| Crystal | Symmetry | System | Method | Remark | Result | measured |
|---|---|---|---|---|---|---|
| LaPt2Mg2 | No. 123 | - | HISS | - | cell volume per atom 21.2 Å^3/atom | - |
| TaWMo | No. 38 | - | DFT-r2SCAN | - | bulk resistivity at room temperature 4.6 μΩ·cm | - |
| Nb6C2ON3 | No. 8 | under biaxial strain of +2.4% in the (001) plane | DFT-r2SCAN | without LO-TO splitting | maximum zone-center phonon frequency (no LO-TO splitting) 684 cm-1 | - |
| Th2SiGeSe2 | No. 71 | - | DFT-PBEsol | - | cell volume per atom 23.1 Å^3/atom | - |
| Li5NBr2 | No. 71 | +3.38% shear deformation between [010] and [100] | B1WC | - | theoretical minimum direct band gap 3.471 eV; strain energy per atom 1.532 meV per atom; shear stress τ 0.867 GPa | - |
| Sc4SnC2Se | No. 187 | - | optPBE-vdW | - | average DOS within approximately ±0.2 eV of the Fermi level 0.249 states/eV per atom | - |
| stannite Cu2HgSiTe4 | - | - | OFR2 | doubtful: the gap is so narrow that the bands may be crossed or inverted | theoretical minimum direct band gap 0.135 eV | - |
| zinc-blende BeO | - | - | HSE06+BSE | - | binding energy of the lowest zero-momentum exciton 0.735 eV; lowest dipole-allowed exciton energy 8.690 eV; n_BSE(589 nm) 1.781 | BeO (hexagonal, P63mc): refractive index = 1.72 (at 589 nm); BeO (wurtzite, P63mc): exciton binding energy = 175 meV |
| Mg2EuAs2 | P-3m1 | -0.5% biaxial strain in the (0001) plane | DFT (LDA) | - | average DOS within approximately ±0.2 eV of the Fermi level 0.939 states/eV per atom; electron spin polarization in an energy window around EF 97.81 %; maximum local spin moment 6.739 Bohr magnetons | - |
| MgGeO3 ilmenite | - | +1% [0001] uniaxial strain | DFT-r2SCAN | without LO-TO splitting | maximum zone-center phonon frequency (no LO-TO splitting) 708 cm-1 | unstrained MgGeO3 (R-3): highest zone-centre phonon = 719 cm⁻¹ (powder, 293 K, Raman spectroscopy) |
| H4NiO2Br2 | No. 12 | - | DFT-r2SCAN | without LO-TO splitting | maximum zone-center phonon frequency (no LO-TO splitting) 3638 cm-1 | - |
| Co2GaGe | Fm-3m | +3% biaxial strain in the (001) plane | DFT-HSE06 | - | lowest ω_opt(Γ) (< 0 if imaginary) 171.7 cm-1 | - |